Simulation summary

Crystal; Space group; Theory; Result; measured
ZnSbF6; R-3, No. 148; r²SCAN; "CIE L* 19; CIELAB a* (+ red, − green) -2; b* (CIELAB color) -11; chroma (C*_ab) 11"; -
C6H3N3O2S; P21/c, No. 14; HSE; "calculated smallest valence-to-conduction band separation at the same k-point 3.04 eV; calculated E_g^SOC 3.03 eV"; -
SnMgSc; Pnma, No. 62; r²SCAN; calculated E_g^SOC 0.00 eV; -
(NH4)2Ni(H2P2O7)2·2H2O; P-1, No. 2; HSE; calculated smallest valence-to-conduction band separation at the same k-point 6.21 eV; -
PtZnTeO6; P-31c, No. 163; HSE; "calculated smallest valence-to-conduction band separation at the same k-point 3.79 eV; calculated E_g^SOC 3.28 eV; calculated direct band gap with SOC 3.66 eV"; -
Ga2PdMg2; C2/m, No. 12; r²SCAN; mean atomic volume 18.3 Å³/atom; -
Li5Pd6Ge; Cmmm; r²SCAN; "orbital-resolved DOS at E_F for Pd 4d (eV⁻¹ per Pd atom) 0.13; orbital-resolved DOS at E_F for Ge 4s (eV⁻¹ per Ge atom) 0.049; orbital-resolved DOS at E_F for Ge 4p (eV⁻¹ per Ge atom) 0.53"; -
pyrochlore Ir2Lu2O7; -; r²SCAN; "shear modulus 97.1 GPa; Young's modulus E 255 GPa; Poisson ratio 0.31; mass per unit volume 11 g/cm³; bulk modulus −V(∂P/∂V) 226 GPa; universal anisotropy 0.01"; bulk modulus 210.4 GPa (pyrochlore, powder, 300 K, high-pressure synchrotron XRD)
Ag4NiF7; P-1; r²SCAN+U; "orbital-resolved DOS at E_F for Ag 4d (eV⁻¹ per Ag atom) 0.86; orbital-resolved DOS at E_F for Ni 3d (eV⁻¹ per Ni atom) 0.087; orbital-resolved DOS at E_F for F 2p (eV⁻¹ per F atom) 0.25"; -
Pd5Mg4Ca; P4/mmm, No. 123; r²SCAN; enthalpy of formation -0.68 eV atom⁻¹; -
SrLaMnN4; P21/m; r²SCAN; "avg. Bader vol. (Sr) 18.0 Å3; avg. Bader vol. (La) 18.7 Å3; avg. Bader vol. (Mn) 7.4 Å3; avg. Bader vol. (N) 16.4 Å3"; -
GeS; P3m1, No. 156; r²SCAN+rVV10; "pressure coefficient of the band gap dE_g/dP -530 meV/GPa; calculated volumetric deformation potential of the energy gap 10.1 eV; calculated change in the smallest direct energy gap per unit volumetric strain 3.56 eV; bulk modulus −V(∂P/∂V) 19.0 GPa"; GeS (alpha-SnS type, Pnma): bulk modulus 40.7 GPa